First-principles data

Ba2TiSnO6 (space group Amm2); PBE; ΔHf: -2.58 eV per atom
CdAuPr (space group P63/mmc); PBE; ΔHf: -0.63 eV per atom
ZnMgO2 (space group P4/nmm); PBE; ΔHf: -1.84 eV per atom
SnSe2, sheet; PBEsol; ΔHf: -0.33 eV per atom
NbTi2HfN4 (space group P2/m); AM05; ΔHf: -1.89 eV per atom
W6Ta (space group I4/mmm); PET-MAD-S 1.6 (machine-learned potential); ΔHf: -0.04 eV per atom
rhombohedral lithium niobate (space group R3c); r2SCAN; ΔHf: -2.86 eV per atom; vs observed: formation enthalpy = -1342 kJ/mol (rhombohedral, powder, 298 K, oxide melt solution calorimetry with thermochemical cycle)
Sc2LuAlO6 (space group R3); LDA; ΔHf: -3.79 eV per atom
CaSrSn2Se6 (space group Fm-3m); vdW-DF (remark: doubtful: it includes the strain energy of another functional's geometry); ΔHf: -0.62 eV per atom
CuSr2S3 (space group P-6); PET-OMat-S (machine-learned potential); ΔHf: -1.11 eV per atom
MgKCsSe2 (space group P-4m2); r2SCAN; ΔHf: -1.03 eV per atom
TaW (space group Cmmm); PBE; ΔHf: -0.06 eV per atom
NbTiC2 (space group P4/mmm); PW91; ΔHf: -0.81 eV per atom
hafnium oxide (HfO2) (space group P42/nmc); LDA (remark: doubtful: it includes the strain energy of another functional's geometry); ΔHf: -3.86 eV per atom; vs observed: HfO2 (phase not stated): formation enthalpy = -271 kcal/mol (298 K)
WVSe4 (space group P-6m2); LDA (remark: doubtful: it includes the strain energy of another functional's geometry); ΔHf: -0.66 eV per atom
NbZrHfSe6 (space group P3m1); LDA (remark: doubtful: it includes the strain energy of another functional's geometry); ΔHf: -1.14 eV per atom